DFT results

PBEsol predicts that Cs₄CaF₅ in I4/m, No. 87 has a C33 of 41.49 GPa, a C44 of 6.77 GPa, a Voigt-Reuss-Hill Poisson ratio ν_VRH of 0.271, a longitudinal sound velocity v_l (polycrystalline) of 2.568 km s⁻¹, a transverse wave speed c_T in a polycrystalline solid of 1.440 km s⁻¹ and a Debye characteristic temperature from elastic data of 157.0 K.
r²SCAN+SOC gives dizirconium silicide in I4/mmm, No. 139 a volume of 19.5 Å³/atom. In the lab, Zr2Si (I4/mcm) shows a volume of 19.39 Å³/atom (diffraction).
mTASK predicts that a 2D form of Ge₂AlTaO₆ in R3, No. 146 (thickness of 2 layers) (remark: doubtful) has an E_vac − E_VBM of 5.88 eV.
r2SCAN predicts that TiFe₃C in Pm3̄m, No. 221 has an electronic density of states near the Fermi level (within about 0.4 eV) of 0.537 states/eV per atom.
r²SCAN+D3(BJ) predicts that N substituting for S (site 1 of 2) in Pt₂SSe₂Te in Cm, No. 8 (on 1 of 6 sublattice sites) has a lattice parameter a of 12.20 Å, a lattice parameter b of 3.744 Å, a c of 12.75 Å, an average distance from the dopant site to its 3 nearest neighbors of 2.207 Å and an atomic volume change ΔΩ/Ω_0 of -1.218 %.
PBEsol predicts that the (110) face of ScHfRuCo in F4̄3m, No. 216 (4.4 Å thick film) has an electronic density of states near the Fermi level (within about 0.2 eV) of 0.724 states/eV per atom.
r2SCAN predicts that ordered Sr₀.₅Ca₀.₅O₃ in C2, No. 5 has a volume of 13.2 Å³/atom.
mTASK gives Sn3Pb3O8 in Pm an electron effective mass m* of 0.66 m₀.
r2SCAN gives In substituting for Bi in Sr₅Ga₅Bi in P6̄m2, No. 187 (on 1 of 4 sublattice sites) an electronic density of states near the Fermi level (within about 0.4 eV) of 0.275 states/eV per atom.
evGW@r²SCAN gives Se substituting for Zn in zinc metagermanate in Pnma, No. 62 (on 1 of 8 sublattice sites) (remark: doubtful) a calculated width of the largest electronic gap close to E_F of 2.589 eV.
HSE06 predicts that the (110) face of VPd₂Ag in P4/mmm, No. 123 (9.8 Å thick film) (remark: doubtful: it includes the strain energy of another functional's geometry) has a surface energy per unit area of 1.39 J/m2.
r2SCAN gives Se substituting for Te (site 3 of 6) in a sheet of SnSb₃Te₆ (on 1 of 12 sublattice sites) a work function φ of 4.93 eV.